SrLaCu2Ge12 in I4/mmm, biaxial ε∥ = +0.5%, (100) plane
functional: r²SCAN
lattice constant c: 13.38 Å
density: 6.156 g/cm³
mean distance to the nearest neighbour: 2.600 Å
shortest distance from Cu to its first shell of neighbours: 2.610 Å
longest distance from Cu to its first shell of neighbours: 2.924 Å
strain normal to the (100) plane: -0.531 %

RbAmO2F2 in R-3m, +1.5% biaxial strain in the (11-20) plane
functional: PBEsol
lattice constant c: 20.08 Å
density: 6.362 g/cm³
mean distance to the nearest neighbour: 2.208 Å
shortest distance from Rb to its first shell of neighbours: 2.873 Å
longest distance from Rb to its first shell of neighbours: 3.104 Å
strain normal to the (11-20) plane: -1.219 %

Hg4SSeTe2 in I-4, biaxial ε∥ = +2.4%, (100) plane
functional: r²SCAN
lattice constant c: 12.92 Å
density: 7.611 g/cm³
mean distance to the nearest neighbour: 2.677 Å
shortest distance from Hg to its first shell of neighbours: 2.603 Å
longest distance from Hg to its first shell of neighbours: 2.855 Å
strain normal to the (100) plane: -3.568 %

Mg2PdAl in P4/mmm, -3.6% uniaxial deformation along [100]
functional: r²SCAN
lattice constant c: 4.148 Å
density: 4.516 g/cm³
mean distance to the nearest neighbour: 2.842 Å
shortest distance from Pd to its first shell of neighbours: 2.842 Å
longest distance from Pd to its first shell of neighbours: 2.925 Å
mean transverse strain: 1.610 %

BaLaS2H in P4/nmm
functional: r²SCAN
remark: doubtful
lattice constant c: 14.47 Å

InAu2Sb in P4/mmm, +1% uniaxial deformation along [100]
functional: r²SCAN
lattice constant c: 5.720 Å
density: 11.36 g/cm³
mean distance to the nearest neighbour: 2.839 Å
shortest distance from Au to its first shell of neighbours: 2.839 Å
longest distance from Au to its first shell of neighbours: 2.860 Å
mean transverse strain: -0.424 %

CuAlTe2 in I-42d, +0.8% uniaxial strain along [100]
functional: HSE06
lattice constant c: 11.98 Å
density: 5.178 g/cm³
mean distance to the nearest neighbour: 2.615 Å
shortest distance from Cu to its first shell of neighbours: 2.608 Å
longest distance from Cu to its first shell of neighbours: 2.609 Å
mean transverse strain: -0.195 %
experiment: unstrained CuAlTe2 (chalcopyrite, I-42d): a = 5.976, c = 11.8 Å (298 K), density = 5.5 g/cm³

Ir8Ni in I4/mmm, -1.5% uniaxial deformation along [100]
functional: r²SCAN
lattice constant c: 3.837 Å
density: 21.39 g/cm³
mean distance to the nearest neighbour: 2.651 Å
shortest distance from Ni to its first shell of neighbours: 2.643 Å
longest distance from Ni to its first shell of neighbours: 2.703 Å
mean transverse strain: 0.376 %

carbon dioxide in P42/mnm
functional: HSE06+D3
lattice constant c: 4.817 Å
density: 1.607 g/cm³
mean distance to the nearest neighbour: 1.162 Å
experiment: CO2 (solid, Pa-3): density = 1.53 g/cm³

rhenium diboride in P63/mmc
functional: r²SCAN
remark: doubtful
lattice constant c: 13.95 Å

Co2PdSi2 in P4/mbm, +1.2% biaxial strain in the (100) plane
functional: r²SCAN
lattice constant c: 2.657 Å
density: 7.963 g/cm³
mean distance to the nearest neighbour: 2.371 Å
shortest distance from Si to its first shell of neighbours: 2.338 Å
longest distance from Si to its first shell of neighbours: 2.822 Å
strain normal to the (100) plane: -0.999 %

AuLi2S2 in I4/mmm
functional: r²SCAN+D3(BJ)
remark: doubtful
lattice constant c: 14.68 Å

HfMoN2 in P-6m2, -1.5% biaxial strain in the (10-10) plane
functional: r²SCAN
lattice constant c: 10.07 Å
density: 11.51 g/cm³
mean distance to the nearest neighbour: 2.178 Å
shortest distance from N to its first shell of neighbours: 2.125 Å
longest distance from N to its first shell of neighbours: 2.356 Å
strain normal to the (10-10) plane: 1.872 %

In3Al3P5Sb in P3m1, biaxial ε∥ = -3%, (10-10) plane
functional: r²SCAN
lattice constant c: 19.63 Å
density: 4.150 g/cm³
mean distance to the nearest neighbour: 2.429 Å
shortest distance from Al to its first shell of neighbours: 2.316 Å
longest distance from Al to its first shell of neighbours: 2.604 Å
strain normal to the (10-10) plane: 2.313 %

NiAs-type scandium monotelluride in P63/mmc, biaxial ε∥ = -1%, (10-10) plane
functional: r²SCAN
lattice constant c: 6.861 Å
density: 5.620 g/cm³
mean distance to the nearest neighbour: 2.940 Å
shortest distance from Te to its first shell of neighbours: 2.940 Å
longest distance from Te to its first shell of neighbours: 2.951 Å
strain normal to the (10-10) plane: 1.029 %
experiment: unstrained ScTe (NiAs type, P63/mmc): a = 4.12, c = 6.748 Å (298 K); unstrained ScTe (hexagonal, P63/mmc): density = 5.65 g/cm³ (298 K)

Rb2SnH5F in I4mm, +1.5% uniaxial deformation along [100]
functional: HSE06
lattice constant c: 9.154 Å
density: 3.195 g/cm³
mean distance to the nearest neighbour: 2.125 Å
shortest distance from F to its first shell of neighbours: 2.175 Å
longest distance from F to its first shell of neighbours: 2.175 Å
mean transverse strain: -0.451 %

VCuAl in P4/nmm, biaxial ε∥ = -1.5%, (100) plane
functional: r²SCAN
lattice constant c: 8.309 Å
density: 5.999 g/cm³
mean distance to the nearest neighbour: 2.500 Å
shortest distance from Al to its first shell of neighbours: 2.531 Å
longest distance from Al to its first shell of neighbours: 3.119 Å
strain normal to the (100) plane: 1.678 %

MnH12TeO9 in R3, pressurized to 3 GPa
functional: HSE06
remark: doubtful: two programs disagree under PBEsol
lattice constant c: 8.584 Å
mean distance from the Mn site to its 6 nearest neighbours: 2.173 Å

BaLa2Nb2O9 in I4/mmm, -1% uniaxial deformation along [100]
functional: HSE06
lattice constant c: 25.24 Å
density: 6.275 g/cm³
mean distance to the nearest neighbour: 2.111 Å
shortest distance from O to its first shell of neighbours: 1.828 Å
longest distance from O to its first shell of neighbours: 2.348 Å
mean transverse strain: 0.331 %

In4Al2P3Sb2As in R3, biaxial ε∥ = -0.75%, (10-10) plane
functional: HSE06
lattice constant c: 20.84 Å
density: 4.790 g/cm³
mean distance to the nearest neighbour: 2.541 Å
shortest distance from Sb to its first shell of neighbours: 2.637 Å
longest distance from Sb to its first shell of neighbours: 2.750 Å
strain normal to the (10-10) plane: 0.555 %

NaCa3Ta4N8 in R-3m, +0.75% uniaxial strain along [11-20]
functional: r²SCAN
lattice constant c: 16.72 Å
density: 8.440 g/cm³
mean distance to the nearest neighbour: 2.224 Å
shortest distance from Na to its first shell of neighbours: 2.450 Å
longest distance from Na to its first shell of neighbours: 2.456 Å
mean transverse strain: -0.149 %

Mo2GaC MAX phase in P63/mmc, +1.5% uniaxial strain along [11-20]
functional: r²SCAN
lattice constant c: 12.96 Å
density: 8.503 g/cm³
mean distance to the nearest neighbour: 2.269 Å
shortest distance from Ga to its first shell of neighbours: 2.744 Å
longest distance from Ga to its first shell of neighbours: 3.109 Å
mean transverse strain: -0.426 %
experiment: unstrained Mo2GaC (P63/mmc): a = 3.01, c = 13.18 Å (powder), density = 8.79 g/cm³ (theoretical density from lattice parameters)

scheelite-type rubidium perrhenate, biaxial ε∥ = +3%, (100) plane
functional: r²SCAN
lattice constant c: 13.37 Å
density: 4.818 g/cm³
mean distance to the nearest neighbour: 1.933 Å
shortest distance from Rb to its first shell of neighbours: 2.945 Å
longest distance from Rb to its first shell of neighbours: 3.010 Å
experiment: unstrained RbReO4 (H0_4, I41/a): a = 5.815, c = 13.193 Å, density = 4.99 g/cm³

sodium trichloride in R-3m, +0.5% uniaxial deformation along [1-100]
functional: PBEsol
lattice constant c: 21.21 Å
density: 1.838 g/cm³
mean distance to the nearest neighbour: 2.410 Å
shortest distance from Cl to its first shell of neighbours: 2.274 Å
longest distance from Cl to its first shell of neighbours: 2.274 Å
mean transverse strain: -0.199 %